First-principles data

Formula; Symmetry; observed; Functional; Computed band-gap energy [eV]
beryllium phosphate (Be3(PO4)2); #43; -; HSE06 hybrid DFT; 8.39
Zr9N10; #194; -; r2SCAN meta-GGA; 0.00
manganotapiolite (manganese tantalate); -; -; PBE0; 4.02
Ca3BiI3; Pm-3m; -; r²SCAN+rVV10; 1.57
TaRhO4; #33; -; HSE06 hybrid DFT; 2.91
LiZr2Ag2Al; P4/mmm; -; r2SCAN meta-GGA; 0.00
MgSi4C4O; #156; -; an optimally tuned hybrid; 2.95
InBiBa2S5; #62; InBiBa2S5 (Cmc21): band gap = 1.55 eV; HSE06 hybrid DFT; 2.95
Al8In10ZnSiP20; #1; -; r²SCAN+rVV10; 1.86
Mo3ZnS4; #1; -; HSE06 hybrid DFT; 1.64
Sr2ZnP2; Cmc21; -; HSE06 hybrid DFT; 1.54
GaLuBaO4; #62; -; DD-r²SCANH with spin-orbit coupling; 6.10
Y7Co8O24; Cm; -; HSE06 hybrid DFT; 2.24
Al3PdF12; #2; -; HSE06 hybrid DFT; 2.92
CeSc3In4(BO3)8; R-3; -; HSE06 hybrid DFT; 3.39
Zr2Cu3LiO6; #193; -; HSE06 hybrid DFT; 3.56
Sn3PdCa24O32; #221; -; r²SCANh; 3.68
Li3Zn4GaAl2Si10S10; C2/m; -; HSE06 hybrid DFT; 1.17
HfRaTe3; #62; -; HSE06 hybrid DFT; 0.85
MoCs3O5; #139; -; HSE06 hybrid DFT; 3.45
gallium(III) sulfide (Ga2S3); #109; Ga2S3 (monoclinic, Cc): band gap = 3.05 eV (single crystal, 300 K, thermoreflectance); HSE06 hybrid DFT; 3.69
Ir6BeGa4Al; P4mm; -; DFT-LDA; 0.00
Ba3Li4Si2N6; #12; -; r²SCAN+rVV10; 1.98
Hf3GaN2; #194; -; HSE06 hybrid DFT; 0.00
SrSi4O9; #57; -; HSE06 hybrid DFT; 6.50
CaGe2O5; #55; -; HSE06 hybrid DFT; 4.89
In14Mg9GeS32; #1; -; HSE06 hybrid DFT; 1.11
SeO2; P42/mbc; -; HSE06 hybrid DFT; 5.07
V13S25; #147; -; HSE06 hybrid DFT; 0.86
W5As; #129; -; r2SCAN meta-GGA; 0.00
Nb2NaKTe4; #58; -; HSE06 hybrid DFT; 0.88
B-type yttrium oxide; -; Y2O3 (Ia-3): band gap = 5.6 eV (approximate); r²SCAN+rVV10; 4.57